Simulation summary

- Cu2Al3 [P-3m1], +2% biaxial strain in the (0001) plane: PET-MAD-S 1.6 (machine-learned potential) volume 15.1 Å³ per atom
- TiLi2Al [Fm-3m]: MACE-MPA-0 (machine-learned potential) compression modulus 53 GPa
- NaTl-type NaIn: r²SCAN room-temperature resistivity 28.4 μΩ-cm
- SrMg3O4 [Pm-3m]: rigid-ion Morse (force field) modulus of rigidity (Hill average) 69.73 GPa, Hill-averaged Young's modulus 174.7 GPa, Hill-averaged Poisson ratio 0.253, speed of sound (longitudinal, polycrystalline) 7.358 km s⁻¹, shear sound speed (polycrystalline) 4.233 km s⁻¹, θD from elastic constants 611.7 K
- Ga [Cmce], at 10 GPa: PBEsol DOS near EF (about ±0.2 eV) 0.159 states/eV per atom, Fermi-surface average of vF 8.814 10⁵ m/s, ħω_p (directional average) 6.021 eV, bulk resistivity × MFP, directional mean 17.34 10⁻¹⁶ Ω m²
- rutile tin dioxide [P42/mnm]: vdW-DF-cx (remark: doubtful: the gap is so narrow that the bands may be inverted) orientationally averaged effective hole mass (harmonic average) 1.483 mₑ
- NaCl-type scandium phosphide, at 8 GPa: r²SCAN volume 17.6 Å³ per atom; vs measured: ScP (Fm-3m) at ambient pressure: volume = 18.74 Å³/atom (diffraction)
- cubic BaCl2 [Fm-3m]: r²SCAN volume 32.9 Å³ per atom; vs measured: volume = 32.95 Å³/atom (diffraction)
- TaRuCo2 [P4/mmm]: r²SCAN basal-plane resistivity scaling figure of merit (ρ0λ) 7.975 10⁻¹⁶ Ω m², ρ0 × λ (∥ c) 6.147 10⁻¹⁶ Ω m²
- AgLa [Pm-3m]: r²SCAN compression modulus 55 GPa; vs measured: bulk modulus = 48.9 GPa (270 K, from measured elastic constants)
- L1₁-ordered PtCu, at 10 GPa: PBEsol calculated bandgap 0.00 eV
- GeSiC2 [P-4m2], +2% biaxial strain in the (100) plane: PBEsol volume 11.5 Å³ per atom